First-principles data

[DFT-LDA] fluorite-type cobalt disilicide, +4.5% shear, axes [001] and [110]: density of states N(E) averaged over approximately EF ± 0.2 eV = 0.340 states/eV per atom, mean magnitude of the group velocity on the Fermi surface = 7.370 10⁵ m/s, E(ε) − E(0) = 7.749 meV/atom, tangential stress = 4.402 GPa
[HSE] tetragonal AgCuCl2 (space group No. 115): calculated minimum vertical band gap = 2.692 eV
[GGA-PBEsol] rhombohedral Co2PtCu4 (space group No. 160), (0001) biaxial strain, ε = -2.4%: lattice parameter a = 2.516 Å, c-axis lattice parameter = 44.05 Å, calculated density = 11.70 g/cm³, average distance from each atom to its closest neighbor = 2.503 Å, minimum first-shell distance around Co = 2.494 Å, maximum distance from Co to its first-shell neighbors = 2.623 Å
[HSE] rhombohedral indium fluoride (space group No. 167), R32 phase prior to relaxation: calculated band-gap energy = 6.38 eV; vs expt.: band gap = 8.2 eV
[AM05] cubic iridium triantimonide (space group No. 204), -0.8% [111] uniaxial strain: cell volume per atom = 24.8 Å3/atom; vs expt.: unstrained IrSb3 (Im-3): volume = 24.76 Å³/atom (diffraction)
[rev-vdW-DF2] h-boron nitride (space group No. 194), -0.8% [1-100] uniaxial strain (remark: doubtful): hole effective mass mh* harmonically averaged over directions = 1.143 m0
[GGA-PBEsol] cubic Sr2TiSnO6 (space group No. 225) (remark: doubtful): hole effective mass mh* harmonically averaged over directions = 1.095 m0
[GGA-PBE] tetragonal PdPtZn2 (space group No. 123) (remark: without LO-TO splitting): maximum zone-center phonon frequency (no LO-TO splitting) = 189 cm⁻¹
[PET-OMat-S (machine-learned potential)] Mg2CrB6 (space group P6/mmm): G_Hill = 136.9 GPa, Young's modulus E in the Hill approximation = 325.3 GPa, C11 = 466.2 GPa, C12 = 82.49 GPa, C13 = 49.22 GPa, C33 = 306.1 GPa
[r²SCAN] Pt4Ni4Pd3Si5 (space group Pm): density of states N(E) averaged over approximately EF ± 0.4 eV = 0.456 states/eV per atom
[B3LYP] orthorhombic SnSiO3 (space group No. 38): calculated band-gap energy = 2.53 eV
[B3LYP] tetragonal hafnium germanate (space group No. 115): calculated band-gap energy = 2.74 eV